DFT results

Ga7InSb8 (Pmm2, no. 25), neutral Ga on the Sb site (Ga_Sb) (site 2 of 6), 32 atoms per supercell
functional: DFT-HSE06
calculated largest eigenvalue gap in the neighborhood of the Fermi level: 0.205 eV
calculated gap between the highest occupied and lowest unoccupied levels: 0.000 eV

Li2TaNbO6 (P4mm), Ti substituting for Nb, 1 in 4
functional: DFT-HSE06
remark: doubtful: a hybrid seldom loses a moment, so this one has probably kept a false state from its start
calculated largest eigenvalue gap in the neighborhood of the Fermi level: 3.389 eV
calculated gap between the highest occupied and lowest unoccupied levels: 0.000 eV
total magnetization of the cell: 0.000 μB
largest local magnetic moment (spin contribution): 0.000 μB

PoS (P1, no. 1), neutral O interstitial (O_i), 24 atoms per supercell
functional: HSE12s
calculated largest eigenvalue gap in the neighborhood of the Fermi level: 0.894 eV
calculated gap between the highest occupied and lowest unoccupied levels: 0.894 eV

Ba4BrSbTe2 (I4/mmm, no. 139), neutral Sb on the Te site (Sb_Te), 40 atoms per supercell
functional: AM05
calculated largest eigenvalue gap in the neighborhood of the Fermi level: 0.771 eV
calculated gap between the highest occupied and lowest unoccupied levels: 0.000 eV

Cd2MgSe4Zn (P-42m, no. 111), neutral Cd self-interstitial (Cd_i), 32 atoms per supercell
functional: DFT-HSE06
calculated largest eigenvalue gap in the neighborhood of the Fermi level: 1.273 eV
calculated gap between the highest occupied and lowest unoccupied levels: 1.156 eV

CuLa3S7Si (P63, no. 173), Bi substituting for Si (Bi_Si), 1 of 4 replaced
functional: optB86b-vdW
calculated largest eigenvalue gap in the neighborhood of the Fermi level: 1.200 eV
calculated gap between the highest occupied and lowest unoccupied levels: 0.080 eV

Ga6AlP4As3 (Imm2), Zn substituting for Ga (site 6 of 6), 1 in 12
functional: PBEsol+D3
calculated largest eigenvalue gap in the neighborhood of the Fermi level: 1.249 eV
calculated gap between the highest occupied and lowest unoccupied levels: 0.000 eV

Sr3CaO4 (Cmmm), S substituting for O (next to 2 Ca and 4 Sr), 1 in 16
functional: DFT-PBEsol
calculated largest eigenvalue gap in the neighborhood of the Fermi level: 3.005 eV
calculated gap between the highest occupied and lowest unoccupied levels: 3.005 eV

BeTe2Zn (Pmc21, no. 26), neutral Zn on the Te site (Zn_Te) (site 1 of 2), 32 atoms per supercell
functional: r2SCAN+rVV10
remark: doubtful
calculated largest eigenvalue gap in the neighborhood of the Fermi level: 0.663 eV

MgS2SeZn2 (P3m1, no. 156)
functional: DFT-HSE06
calculated largest eigenvalue gap in the neighborhood of the Fermi level: 2.906 eV
calculated gap between the highest occupied and lowest unoccupied levels: 2.906 eV

Ge4SSe3, In substituting for Ge (In_Ge) (site 1 of 3) in a sheet, 1 of 16 replaced
functional: DFT-PBEsol
calculated largest eigenvalue gap in the neighborhood of the Fermi level: 0.383 eV
calculated gap between the highest occupied and lowest unoccupied levels: 0.000 eV

HgSeTeZn (P1, no. 1), neutral Se vacancy (V_Se) (next to 2 Hg and 2 Zn), 32 atoms per supercell
functional: SOGGA11-X
calculated largest eigenvalue gap in the neighborhood of the Fermi level: 3.219 eV
calculated gap between the highest occupied and lowest unoccupied levels: 3.219 eV

NaVO2F2 (P21)
functional: r2SCAN+D3(BJ)-ATM
calculated largest eigenvalue gap in the neighborhood of the Fermi level: 2.600 eV
calculated gap between the highest occupied and lowest unoccupied levels: 2.600 eV

InGa4Al3Se8 (P3m1), Ge substituting for Al (site 1 of 3), 1 in 12
functional: HSE06+D3(BJ)
remark: doubtful
calculated largest eigenvalue gap in the neighborhood of the Fermi level: 0.252 eV
total magnetization of the cell: 0.500 μB
largest local magnetic moment (spin contribution): 0.105 μB

Cu2O (Pn-3m, no. 224), Be substituting for Cu (Be_Cu), x_Be = 12.5%
functional: DFT-HSE06
remark: doubtful
calculated largest eigenvalue gap in the neighborhood of the Fermi level: 0.727 eV
observed: undoped Cu2O (Pn-3m): band gap = 2.1 eV (298 K)

orthorhombic CaCl2 (Pnnm), Bi substituting for Ca, 1 in 8
functional: optB86b-vdW
calculated largest eigenvalue gap in the neighborhood of the Fermi level: 2.851 eV
calculated gap between the highest occupied and lowest unoccupied levels: 0.752 eV
observed: undoped CaCl2 (Pnnm): band gap = 10.5 eV (single crystal, XPS and quantum yield)

Pb8S5SeTe2 (P2/m, no. 10), neutral Te on the S site (Te_S) (site 3 of 3), 32 atoms per supercell
functional: DFT-r2SCAN
calculated largest eigenvalue gap in the neighborhood of the Fermi level: 0.440 eV
calculated gap between the highest occupied and lowest unoccupied levels: 0.440 eV

CrMo2O6V (R3, no. 146), neutral Mo self-interstitial (Mo_i), 40 atoms per supercell
functional: PBEsol+U
remark: doubtful: the moment doesn't fit the electron count, so bands are partly filled on this k-mesh
calculated largest eigenvalue gap in the neighborhood of the Fermi level: 0.490 eV
calculated gap between the highest occupied and lowest unoccupied levels: 0.000 eV

NaBS2 (R-3c), As substituting for S (2-fold site), 1 in 24
functional: DFT (LDA)
calculated largest eigenvalue gap in the neighborhood of the Fermi level: 2.041 eV
calculated gap between the highest occupied and lowest unoccupied levels: 0.326 eV

Li2MgSi (F-43m, no. 216)
functional: mBJ
calculated largest eigenvalue gap in the neighborhood of the Fermi level: 0.486 eV
calculated gap between the highest occupied and lowest unoccupied levels: 0.486 eV

MgZn3SeTe3 (R3m)
functional: r2SCAN0
calculated largest eigenvalue gap in the neighborhood of the Fermi level: 3.297 eV
calculated gap between the highest occupied and lowest unoccupied levels: 3.297 eV

Al3As4In (I212121, no. 24)
functional: OFR2
calculated largest eigenvalue gap in the neighborhood of the Fermi level: 1.498 eV
calculated gap between the highest occupied and lowest unoccupied levels: 1.498 eV

MoS2Se6W3 (Cm, no. 8), neutral S on the W site (S_W) (next to 6 Se), 24 atoms per supercell
functional: HSE06+D3(BJ)
calculated largest eigenvalue gap in the neighborhood of the Fermi level: 0.402 eV
calculated gap between the highest occupied and lowest unoccupied levels: 0.000 eV

W2STe3 (P-3m1)
functional: B3PW91
remark: doubtful
calculated largest eigenvalue gap in the neighborhood of the Fermi level: 1.026 eV
calculated gap between the highest occupied and lowest unoccupied levels: 1.026 eV

tetragonal KNbO3, Ru substituting for Nb (Ru_Nb), 1 of 8 replaced
functional: CAM-B3LYP
calculated largest eigenvalue gap in the neighborhood of the Fermi level: 5.088 eV
calculated gap between the highest occupied and lowest unoccupied levels: 5.088 eV
total magnetization of the cell: 3 μB

HLi3O4Te (P21/m, no. 11), neutral Li on the Te site (Li_Te), 36 atoms per supercell
functional: HSE06+D3(BJ)
remark: doubtful
calculated largest eigenvalue gap in the neighborhood of the Fermi level: 2.496 eV

Sc2Bi3SbTe9 (P1), neutral Te vacancy (site 4 of 9), 30-atom cell
functional: r2SCANh
calculated largest eigenvalue gap in the neighborhood of the Fermi level: 0.877 eV
calculated gap between the highest occupied and lowest unoccupied levels: 0.877 eV

α-PbO2-type O2Ti, Fe substituting for Ti (Fe_Ti), 1 of 8 replaced
functional: PBE0
calculated largest eigenvalue gap in the neighborhood of the Fermi level: 2.200 eV
calculated gap between the highest occupied and lowest unoccupied levels: 2.200 eV
total magnetization of the cell: 4 μB
largest local magnetic moment (spin contribution): 3.527 μB
observed: O2Ti (Pbcn): band gap = 3.18 eV (powder, nanostructure, valence-loss EELS and UV-VIS diffuse reflectance)

Cs3As2Cl9 (P-3m1), neutral Cs vacancy (site 1 of 2), 28-atom cell
functional: DFT-r2SCAN
calculated largest eigenvalue gap in the neighborhood of the Fermi level: 2.554 eV
calculated gap between the highest occupied and lowest unoccupied levels: 0.000 eV

BiLiSr (Pnma, no. 62), Ca substituting for Sr (Ca_Sr), 1 of 8 replaced
functional: DD-r2SCANH
calculated largest eigenvalue gap in the neighborhood of the Fermi level: 1.349 eV
calculated gap between the highest occupied and lowest unoccupied levels: 1.349 eV

Ag2CO3 (P21/m, no. 11), Ge substituting for C (Ge_C), 1 of 6 replaced
functional: DD-r2SCANH
calculated largest eigenvalue gap in the neighborhood of the Fermi level: 2.257 eV
calculated gap between the highest occupied and lowest unoccupied levels: 2.257 eV
observed: undoped Ag2CO3 (monoclinic, P21/m): band gap = 2.5 eV

SrZnOTe (P63mc), neutral Zn-on-Sr antisite, 32-atom cell
functional: evGW0@r2SCAN
calculated largest eigenvalue gap in the neighborhood of the Fermi level: 2.534 eV
calculated gap between the highest occupied and lowest unoccupied levels: 2.534 eV